[r²SCAN+rVV10] Sc2Te3 (scandium(III) telluride) (P2/m, no. 10): B0 = 40 GPa
[r2SCAN] Hf3 In4 O12 (P-1, no. 2): B0 = 185 GPa
[r²SCAN+rVV10] K4 Mn1 Nb2 Te8 (P-1, no. 2): B0 = 15 GPa
[r2SCAN] Nd2IrAg (P21/m): B0 = 65 GPa
[PBEsol] C2 Cr2 Mn1 (Cmcm, no. 63): B0 = 326 GPa
[r2SCAN] B3 Li1 Na1 Si1 (P63mc, no. 186): B0 = 43 GPa
[r²SCAN+rVV10] Hg4 Mg1 S4 Se1 (I-4, no. 82): B0 = 59 GPa
[r2SCAN] Bi1 Co15 S32 Zn8 (R-3m, no. 166): B0 = 109 GPa
[r²SCAN+rVV10] La2Sn2O7 (lanthanum stannate) (Fd-3m, no. 227): B0 = 177 GPa; vs observed: bulk modulus = 188.9 GPa (powder, ultrasonic resonance)
[r2SCAN] ZnS (zinc sulfide) (P63mc, no. 186): B0 = 79 GPa; vs observed: ZnS (sphalerite, F-43m): bulk modulus = 77.1 GPa (298 K, adiabatic, from single-crystal constants)
[r2SCAN] Ba3 O9 Ta2 V1 (P-3m1, no. 164): B0 = 151 GPa
[r2SCAN] Co2 In1 V1 (Fm-3m, no. 225): B0 = 173 GPa